Q: What does PBE0 give for Cu2MnAl Heusler alloy?
A: The spin contribution to the Mn magnetic moment is 4.14 μ_B.
As measured, it has an ordered moment of 4 μB (Heusler, for Mn).

Task: estimate the r2SCAN+D4 result for perovskite TbMnO3 (remark: 4f moments left out).
Answer: spin contribution to the Mn magnetic moment 3.23 μ_B
As measured, TbMnO3 (Pnma) has an ordered moment of 3.95 μB (for Mn, the largest moment in an elliptical cycloid, at 12 K, by neutron diffraction, on a powder).

Task: estimate the revTPSS result for C14 ScMn2 [No. 194].
Answer: spin contribution to the Mn magnetic moment 1.73 μ_B

Task: estimate the vdW-DF3-opt2 result for B20 MnSi [No. 198].
Answer: spin contribution to the Mn magnetic moment 0.94 μ_B
As measured, it has an ordered moment of 0.4 μB (B20, for Mn, approximate, helical ordered state).